First-principles data

Compound & Symmetry & System & Functional & Remark & Result & measured \\
\hline
TaMn$_{2}$ Laves phase & - & +1.6% (0001) biaxial strain & DFT-PBE & - & DOS within ~0.4 eV of E$_{F}$ 1.451 states/eV per atom & - \\
Fe (iron) & I4/mmm, tetragonal & (110)-plane biaxial strain: -3.6%, cell clamped out of plane & DFT-r2SCAN & - & DOS within ~0.4 eV of E$_{F}$ 1.075 states/eV per atom; maximum site-projected spin moment 2.283 μ_B & unstrained Fe (γ, Fm-3m): ordered moment 0.7 μB (for Fe, neutron diffraction) \\
Ti2TaCo6Al3 & Pmm2 & +0.5% biaxial strain in the (001) plane & optB86b-vdW & - & DOS within ~0.4 eV of E$_{F}$ 0.753 states/eV per atom; electron spin polarization in an energy window around E$_{F}$ -0.14 %; maximum site-projected spin moment 0.201 μ_B & - \\
L10 PtFe & P4/mmm, tetragonal & - & WC & not the ground state; doubtful: the run may have ended in a false, metastable or unconverged electronic or spin state & DOS within ~0.4 eV of E$_{F}$ 1.158 states/eV per atom; maximum site-projected spin moment 2.854 μ_B & ordered moment 2.8 μB (for Fe, by neutron diffraction, on a bulk sample) \\
Mo$_{5}$Ge$_{3}$ & I4/mcm, tetragonal & +1.6% (001) biaxial strain & revPBE & - & DOS within ~0.4 eV of E$_{F}$ 0.685 states/eV per atom & - \\
Ta$_{5}$Ge$_{3}$ & I4/mcm, tetragonal & [110] axis strained uniaxially by -0.5% & DFT-PBE & - & DOS within ~0.4 eV of E$_{F}$ 0.384 states/eV per atom; ΔE vs. the undeformed cell 0.355 meV atom⁻¹; uniaxial stress (+ tensile, − compressive) -1.381 GPa & - \\
Hf3NbFe8 & P3m1 & -0.8% uniaxial strain along [0001] & LAK & - & DOS within ~0.4 eV of E$_{F}$ 0.522 states/eV per atom; electron spin polarization in an energy window around E$_{F}$ 17.48 %; maximum site-projected spin moment 2.609 μ_B & - \\
In$_{2}$B$_{4}$N$_{5}$As & Cm, monoclinic & - & r2SCAN+rVV10 & doubtful & DOS within ~0.4 eV of E$_{F}$ 0.103 states/eV per atom & - \\
HfZrMo$_{2}$N$_{4}$ & Cm, monoclinic & - & revPBE & - & DOS within ~0.4 eV of E$_{F}$ 0.238 states/eV per atom & - \\
HfTi$_{2}$Nb$_{3}$C$_{5}$N & Cm, monoclinic & - & DFT-PBEsol & - & DOS within ~0.4 eV of E$_{F}$ 0.295 states/eV per atom & - \\
Pd$_{5}$CuSn$_{6}$ & P$\bar{3}$m1, trigonal & in the Au$_{5}$CuSn$_{6}$ lattice & DFT-PBEsol & - & DOS within ~0.4 eV of E$_{F}$ 0.495 states/eV per atom & - \\
Ta$_{6}$NbC$_{7}$ & R$\bar{3}$m, rhombohedral & P = 6 GPa & revTPSS & - & DOS within ~0.4 eV of E$_{F}$ 0.309 states/eV per atom & - \\
Ge$_{3}$Si$_{3}$C & Cm, monoclinic & [001] axis strained uniaxially by +1% & GFN1-xTB (tight binding) & - & DOS within ~0.4 eV of E$_{F}$ 0.101 states/eV per atom & - \\
TaSiC2 & P3m1 & +1% biaxial strain in the (0001) plane & AM05 & doubtful & DOS within ~0.4 eV of E$_{F}$ 0.185 states/eV per atom & - \\
Mo$_{3}$NbSe$_{8}$ & Pmm2, orthorhombic & - & PBE+D3(BJ) & doubtful & DOS within ~0.4 eV of E$_{F}$ 0.279 states/eV per atom & - \\
La$_{5}$Pb$_{3}$ & P6$_{3}$/mcm, hexagonal & +2.4% (0001) biaxial strain & revPBE & - & DOS within ~0.4 eV of E$_{F}$ 1.155 states/eV per atom & - \\